DFT results

formula  symmetry  case  theory  remark  result
Rb2Si4O9  P63/m  -  G0W0 from r2SCAN, before the exciton  -  one-shot GW bandgap before subtracting the exciton binding energy 8.28 eV
rhombohedral NdErB2N4  R32, no. 155  -  r²SCAN  -  volume 11.5 A^3/atom
tetragonal Ca2Zr10Bi2N5  I-4m2, no. 119  -  r²SCAN  -  net magnetic moment μ 0.00 μ_B/atom
cubic bismuth orthoborate  P213, no. 198  -  r²SCAN  -  bulk modulus K 0 GPa
monoclinic La2Y5Hf6N15  C2/m, no. 12  -  r²SCAN  -  net magnetic moment μ 0.00 μ_B/atom
Li2WO4  Fd-3m  -  r²SCAN  -  modulus of rigidity 39 GPa; elastic modulus 99 GPa
monoclinic LiCa3YMg3SeS7  Pm, no. 6  -  r²SCAN  -  D_calc 2.65 g/cm^3; ΔE vs. competing phases 57 meV atom⁻¹; cohesive energy of the solid 4.52 eV/atom
LiMgAl3TiSi2O12  P21  -  r²SCAN  -  average surface energy of the equilibrium crystal shape 0.47 J/m²; dominant facet family's share of the equilibrium crystal shape (ECS) area 79 %
orthorhombic nickel orthovanadate  Pmna, no. 53  -  r2SCAN+U  the magnetic order is undecided  net magnetic moment μ 0.15 μ_B/atom
MnCo3NiAl5  R3m  -  r²SCAN  -  bulk modulus K 162 GPa
hexagonal FrRbS  P-62m, no. 189  -  rev-vdW-DF2  -  net magnetic moment μ 0.00 μ_B/atom
monoclinic NaNi2AlO6(001)  P2/m, no. 10  non-spin-polarized  r2SCAN+U+rVV10  -  IP 6.89 eV
MgSiF6  R-3  -  a hybrid's calculation of manganese's light (HSE06 ΔSCF on r2SCAN+U's structure, scaled to measurement)  -  Eem(Mn²⁺) 2.31 eV
tetragonal CaGdPt2  P4/mmm, no. 123  -  r²SCAN  -  mean energy for a set of vacant lattice sites 1.14 eV
rhombohedral Sc3Hf2B4C2H2  R-3m, no. 166  -  r²SCAN  -  E_f -0.89 eV/atom
rhombohedral Na3Nb3MoO12  R-3, no. 148  -  r²SCAN  -  volume 13.7 A^3/atom